Calculated properties

optB88-vdW run on CsSbF6 (R-3) finished: volume = 17.7 Å³ per atom [experimental value: volume = 18.62 Å³/atom (diffraction)]